compound & space group & theory & theoretical VBM–CBM gap [eV] & observed \\
\hline
monoclinic Zn3(AsO4)2 & No. 14 & HSE06 & 4.38 & - \\
C3H6B5P5O20 & P21 & HSEsol & 6.80 & - \\
MnP-type ZrTe & Pnma & r2SCAN & 0.00 & - \\
tetragonal MgSnN2 & No. 141 & r2SCAN+rVV10 & 2.26 & MgSnN2 (alloy, Fm-3m): band gap 2.3 eV \\